First-principles data

InGaAlP3 [Cm], +0.8% (100) biaxial strain by GFN1-xTB (tight binding) => mean atomic volume 23.3 Å³ per atom
HfS3 (hafnium trisulfide) [P2_1/m] by r2SCAN+D3(BJ) => mean atomic volume 20.2 Å³ per atom
YSi2 (yttrium disilicide) [P6/mmm], +3% (0001) biaxial strain by PET-OMAD-S (machine-learned potential) => mean atomic volume 19.4 Å³ per atom [experiment: unstrained YSi2 (P6/mmm): volume 17.53 Å³/atom (diffraction)]
Ti [Im-3m] by PBE => mean atomic volume 17.2 Å³ per atom [experiment: volume 17.68 Å³/atom (298 K, diffraction)]